Computed values

- FeO (iron(II) oxide) (C2/m): PBEsol+U (remark: without LO-TO splitting) highest phonon wavenumber at q = 0 (without LO–TO splitting) 390 1/cm; vs lab value: FeO (rock salt, Fm-3m): highest zone-centre phonon 320 cm⁻¹ (inelastic neutron scattering)
- stannite-type Cu$_2$FeGeS$_4$, at T = 600 K: r²SCAN 50% quantile of the κ$_L$-weighted phonon frequency distribution 41 1/cm, 90% quantile of the κ$_L$-weighted phonon frequency distribution 77 1/cm